When MoZnSr2O6 (I4/m) is measured, the volume is 12.46 Å³/atom (diffraction). Within PBE, cubic MoZnSr2O6 is found to have a mean atomic volume of 12.9 Å3/atom.